Calculated properties

| Crystal | Space group | System | Theory | Remark | Result | expt. |
|---|---|---|---|---|---|---|
| zirconium monophosphide | Fm-3m, cubic | - | r²SCAN | - | density of states N(E) averaged over approximately E_F ± 0.2 eV 0.451 states/eV per atom; mean Fermi speed 8.156 10⁵ m/s | - |
| lanthanum ruthenium aluminum oxide La2RuAlO6 | P4/mmm, tetragonal | - | r²SCAN | - | density of states N(E) averaged over approximately E_F ± 0.2 eV 0.186 states/eV per atom; spin polarization around the Fermi energy -47.06 % | - |
| Sc3TaO7 | C2221 | +1% biaxial strain in the (001) plane | PBE | - | distance from Ta to its farthest first-shell neighbor 2.058 Å; strain perpendicular to the (001) plane -0.673 % | - |
| ordered FeSe0.5S0.5 | Pmc21, orthorhombic | - | LDA | without LO-TO splitting | highest phonon wavenumber at q = 0 (without LO–TO splitting) 490 cm-1 | - |
| Cu3Au-type NbIr3 | - | - | MACE-MPA-0 (machine-learned potential) | - | volume per atom 15.2 A^3/atom | volume = 14.72 Å³/atom (diffraction) |
| ordered HgS0.25Se0.5Te0.25 | Cm, monoclinic | - | PBEsol | - | average Hg-site bond length (6 nearest neighbors) 3.125 Å | - |
| Ga4Te2SeS | P3m1 | - | PET-OMat-S+D3(BJ) (machine-learned potential) | - | C44 7.99 GPa; Poisson's ratio (Hill) 0.260 | - |
| rubidium iron tetrafluoride | P4/mmm, tetragonal | +3% (001) biaxial strain, out-of-plane dimension fixed | r²SCAN | doubtful | energy relative to the unstrained structure 14.14 meV atom⁻¹ | - |
| tungsten molybdenum oxide WMoO5 | Amm2, orthorhombic | - | MACE-MPA-0 (machine-learned potential) | - | volume per atom 14.3 A^3/atom | - |
| cesium lead cadmium bromide Cs2PbCdBr6 | Pmm2, orthorhombic | - | PET-OMAD-S (machine-learned potential) | - | volume per atom 36.8 A^3/atom | - |
| ordered Hf0.5Ti0.5B | Pmc21, orthorhombic | - | PET-MAD-S 1.6 (machine-learned potential) | - | volume per atom 11.8 A^3/atom | - |
| tetragonal rutile vanadium(IV) oxide | - | - | r²SCAN | - | net magnetization 0.33 Bohr magnetons per atom | - |
| Cr3MoO12 | I4mm | - | PET-OMat-S (machine-learned potential) | - | min. optical phonon freq. at Γ (imag. as negative) -296.8 cm-1 | - |
| vanadium tantalum carbide V2Ta3C5 | C2/m, monoclinic | - | PBE | - | ΔH_f -0.55 eV/atom | - |
| ordered Hf0.5Zr0.5O2 | Pc, monoclinic | (001) plane strained biaxially by -1% | PBEsol | - | energy relative to the unstrained structure 3.482 meV atom⁻¹; mean in-plane stress σ_∥ (positive = tensile) -4.855 GPa | - |
| 2H-tungsten(IV) selenide | - | (0001) plane strained biaxially by +0.75% | PBE | - | m_e* 0.51 m0 | - |
| ordered InTe0.125S0.125Se0.75 | R3m, rhombohedral | - | PBE+D3 | - | directionally averaged hole effective mass (harmonic mean) 0.123 m0 | - |
| W2Ta3 intermetallic | Fmmm, orthorhombic | uniaxial [100] strain of -3% | r²SCAN | - | distance from W to its farthest first-shell neighbor 3.267 Å; avg. transverse strain ε_T 1.122 % | - |
| orthorhombic tungsten telluride | - | (001) plane strained biaxially by -1.2% | rev-vdW-DF2 | - | density of states N(E) averaged over approximately E_F ± 0.4 eV 0.262 states/eV per atom; energy relative to the unstrained structure 3.790 meV atom⁻¹; mean in-plane stress σ_∥ (positive = tensile) -2.037 GPa | - |
| gadolinium oxide bromide | P4/nmm, tetragonal | (001) plane strained biaxially by -3% | PBE+D3(BJ) | - | maximum atom-resolved spin moment 6.768 μ_B; energy relative to the unstrained structure 16.16 meV atom⁻¹; mean in-plane stress σ_∥ (positive = tensile) -4.491 GPa | - |
| VOSe | Pmn21, orthorhombic | - | r2SCAN+rVV10 | - | density of states N(E) averaged over approximately E_F ± 0.2 eV 0.503 states/eV per atom; spin polarization around the Fermi energy 63.39 %; maximum atom-resolved spin moment 1.555 μ_B | - |
| ordered Mg0.4Zn0.6O | R3m, rhombohedral | - | PBE | - | volume per atom 12.3 A^3/atom | - |
| W2S3Se | P3m1 | - | vdW-DF-C09 | - | volume per atom 17.9 A^3/atom | - |
| ordered Mg0.5Zn0.5O | P3m1, trigonal | (0001) plane strained biaxially by +1.6% | PET-OMat-S+D3(BJ) (machine-learned potential) | without LO-TO splitting | highest phonon wavenumber at q = 0 (without LO–TO splitting) 522 cm-1 | - |